When Y₅AlSi₆O₂₁ (C2) is calculated with PBE0 (remark: without LO-TO splitting), the highest zone-center phonon frequency is 1097 cm-1.
We ran r2SCAN on Ta₄Ni₇Al₄ (P-43m) and found that its bulk modulus is 196 GPa.
When GdAg7NbV7O8F32 (P1) is calculated with r2SCAN, the volume is 13.1 Å³/atom.
When Bi₅Ga₂O₁₂ (C2/m) is calculated with r2SCAN, the elongation of the equilibrium shape is 1.06, the flatness of the equilibrium shape is 1.18, the share of the equilibrium shape on its main form of face is 37 %, the mean surface energy of the equilibrium shape is 0.49 J/m², the formation energy of a 5 nm particle is -1.304 eV per atom and the sphericity of the equilibrium shape is 0.90.
When Hf4Rh3Pt9 (Pm-3m) is calculated with r2SCAN, the density is 18.28 g/cm³, the energy above competing phases is 15 meV/atom, the cohesive energy is 6.89 eV/atom and the states at Fermi level is 0.61 per eV per atom.
We ran RPBE on the (103) surface of SrPd2Si2 (I4/mmm) and found that its adsorption energy of H by RPBE is -0.12 eV, its adsorption energy of CO by RPBE is -0.52 eV and its adsorption energy of H less that of CO by RPBE is 0.39 eV.
When CaPbSn₂O₆ (Pmc2₁) is calculated with HSE06, the volume is 12.9 Å³/atom.
We ran HSE06 on magnesium telluride (P4₂/mnm) and found that its calculated band gap is 3.29 eV. Measurements on MgTe (zincblende, F-43m) find a band gap of 3.4 eV (direct, low temperature).
We ran HSE06 on CaSi₄O₉ (C2) and found that its calculated least direct gap is 6.80 eV.
When a Hf₂NbSi₂(310) slab (P4/mbm) is calculated with r2SCAN, the work function is 4.16 eV.
We ran r2SCAN+rVV10 on Mg₂BiI (P3m1) and found that its formation energy is -0.57 eV/atom.
We ran r2SCAN on Ca2HgGa (Fm-3m) and found that its formation energy is -0.54 eV/atom.
When CdZnBe₂Te₄ (P2₁) is calculated with r2SCAN+rVV10, the density is 5.53 g/cm³, the energy above competing phases is 20 meV/atom and the cohesive energy is 3.06 eV/atom.
We ran r2SCAN+rVV10 on HoHI2 (P63/mmc) and found that its volume is 26.1 Å³/atom.
When CuNbO₃ (C2/m) is calculated with r2SCAN, the volume is 14.4 Å³/atom. Experiment gives it a volume of 13.54 Å³/atom (diffraction).
When a PtTiS₄(0001) slab (P-3m1) is calculated with r2SCAN+rVV10, the surface energy is 0.18 J/m2.
When Zr₅N₆ (C2/m) is calculated with r2SCAN, the shear modulus is 147 GPa and the Young's modulus is 360 GPa.
We ran r2SCAN on a Th₃CO₄(0001) slab (R-3m) and found that its surface energy is 0.82 J/m2.
We ran r2SCAN+rVV10 on PbBi₂CdMn₄Al₂O₁₆ (Pm) and found that its largest atomic moment is 2.45 μB, its magnetisation is 0.00 T and its lead of parallel spins over the best other order is -6 meV per magnetic atom.
When the (310) surface of Y2Ir3Al9 (Cmcm) is calculated with r2SCAN, the surface energy is 1.70 J/m2.
When Mo₃AlB₈ (P6/mmm) is calculated with r2SCAN, the shear modulus is 153 GPa and the Young's modulus is 390 GPa.
We ran r2SCAN on an ordered Ba₀.₅Ca₀.₅H₂(211) slab (P2₁/c) and found that its surface energy is 0.49 J/m2.
We ran HSE06 on LuZrF₇ (P2₁) and found that its calculated band gap is 8.38 eV.
We ran r2SCAN on the H interstitial in CoRh₂ (Immm) (remark: in a cell of 15 atoms) and found that its binding energy of one added H atom is -0.14 eV and its volume that one added H atom takes up is 2.0 Å³.